MgTe (F-43m) | NEVPT2 | Co²⁺ ⁴A_2 → ⁴T_1(F) transition energy 0.65 eV | E(⁴T_1(P)) of Co²⁺ 2.25 eV
MgZr3O (Cmcm), interstitial S | r2SCAN meta-GGA | change in total magnetization of the cell upon insertion of one S atom 0.00 μB
C1b MnNiSb | r2SCAN meta-GGA | V/N 17.0 Å³ per atom; vs measured: volume = 17.29 Å³/atom (diffraction)
Ca2Ti3O8 (C2/m, No. 12), (100) surface, on: cation | r2SCAN meta-GGA | E_ad of CO on a metal(loid) cation -0.45 eV | E_ad of H2O on a metal(loid) cation -1.16 eV | cation-site adsorption energy of CO relative to that of H2O 0.72 eV